First-principles data

Experimentally, SnSe2 (P-3m1) has a volume of 25.73 Å³/atom (diffraction). With PBE+D3(BJ), we obtain for 1T-SnSe2 (P-3m1) a volume per atom of 26 Å^3/atom. With revPBE+D3(BJ), we obtain for Ga3Al3As4P2 (P1) (remark: doubtful: it includes the strain energy of another functional's geometry) a formation energy from the elements of -0.4 eV/atom. Calculations on InN (110) (F-43m) (8.9 Å slab) with TPSS yield an IP of 5.1 eV. With rev-vdW-DF2, we obtain for ZrTi2N3 (P-3m1) a density of states within about 0.4 eV of the Fermi energy of 0.388 states/eV per atom. Calculations on neutral N at an interstitial site (N(i)) in PdGa5 (I4/mcm) (supercell size: 24 atoms) with PBE (remark: doubtful) yield a density of states within about 0.4 eV of the Fermi energy of 0.260 states/eV per atom. Calculations on SnZnSe2 (R3m) with HSE06@PBE yield a calculated Eg^dir of 0.753 eV. In the lab, LiO2 (Pnnm) shows a volume of 9.61 Å³/atom (diffraction). Calculations on orthorhombic LiO2 with PBE yield a volume per atom of 9 Å^3/atom. With PBE, we obtain for a (11-20) film of AgAl (about 9 Å thick, with Sn for the outermost Al) a calculated Eg of 0.0 eV. With LDA, we obtain for a neutral vacancy on the Nb sublattice (VNb) in L21 NbRu2Al (supercell size: 32 atoms, reference: pure elements) a defect formation enthalpy ΔHf of 4.6 eV. Calculations on Mg2Sn2As3 (11-20) (R3m) (6.1 Å slab) with r2SCAN (remark: doubtful: it includes the strain energy of another functional's geometry) yield a γ_surf of 0.5 J/m2. Calculations on the (10-10) surface of delta′-NbN (P63/mmc) (5.2 Å film) with PBE yield a density of states within about 0.2 eV of the Fermi energy of 0.793 states/eV per atom. With rVV10, we obtain for ScGe2SbTe5 (P3m1) a C44 of 25.67 GPa and a Poisson's ratio from the Hill-averaged bulk and shear moduli of 0.279.